r2SCAN+D3(BJ) run on AlInN₂ in P2₁/m finished: average In-site bond length (2 nearest neighbors) = 2.347 angstrom
mTASK run on WSe₂ in P6̄m2, strained +5.4% in shear between [112̄0] and [11̄00] finished: theoretical energy band gap = 1.6 eV; vs observed: unstrained WSe2 (P63/mmc): band gap = 1.25 eV (an indirect gap, at an unstated temperature)